{"compound": "ordered Pb2CdO2Br1.5Cl0.5", "space_group": "P1", "method": "rVV10", "volume [Å³ per atom]": 23}
{"compound": "CsRbS2", "space_group": "Imm2", "method": "MACE-MPA-0 (machine-learned potential)", "volume [Å³ per atom]": 41}
{"compound": "Zr3PdAu2Zn3", "space_group": "P-62m", "method": "MACE-MPA-0 (machine-learned potential)", "volume [Å³ per atom]": 18}
{"compound": "LiBaBi", "space_group": "P6_3/mmc", "method": "SevenNet-0 (machine-learned potential)", "volume [Å³ per atom]": 34}
{"compound": "ordered SrNi2Mg2.5Zn0.5", "space_group": "Cmmm", "method": "DFT-PBEsol", "volume [Å³ per atom]": 19}
{"compound": "Ca3SiO", "space_group": "Pm-3m", "method": "MACE-MPA-0+D3(BJ) (machine-learned potential)", "volume [Å³ per atom]": 21, "lab value": "Ca3SiO (Pnma): volume 20.98 Å³/atom (diffraction)"}
{"compound": "Sc3GeTe2", "space_group": "C2/c", "method": "PET-OMat-S (machine-learned potential)", "volume [Å³ per atom]": 24}
{"compound": "Y2HfIrSi2", "space_group": "P-4m2", "method": "DFT-r2SCAN", "volume [Å³ per atom]": 20}
{"compound": "NaGaTe2", "space_group": "C2/m", "method": "DFT-PBEsol", "volume [Å³ per atom]": 27}
{"compound": "BaPdO3", "space_group": "C2/m", "method": "DFT-HSE06", "volume [Å³ per atom]": 15}
{"compound": "LuMnRuSi2", "space_group": "I-4m2", "method": "DFT-r2SCAN", "volume [Å³ per atom]": 16}
{"compound": "Hf3Pb", "space_group": "P63/mmc", "method": "TM", "volume [Å³ per atom]": 22}
{"compound": "YZrTiNi9", "space_group": "R3m", "method": "DFT-HSE06", "volume [Å³ per atom]": 13}
{"compound": "ScHfCoCu", "space_group": "F-43m", "method": "PET-OMat-S (machine-learned potential)", "volume [Å³ per atom]": 16}
{"compound": "LiLuS2", "space_group": "I41/amd", "method": "DFT-HSE06", "volume [Å³ per atom]": 20}
{"compound": "Ti4CoNi", "space_group": "Cmmm", "method": "DFT-HSE06", "remark": "doubtful: a missing or small moment may come from starting with too little spin, or none", "volume [Å³ per atom]": 14}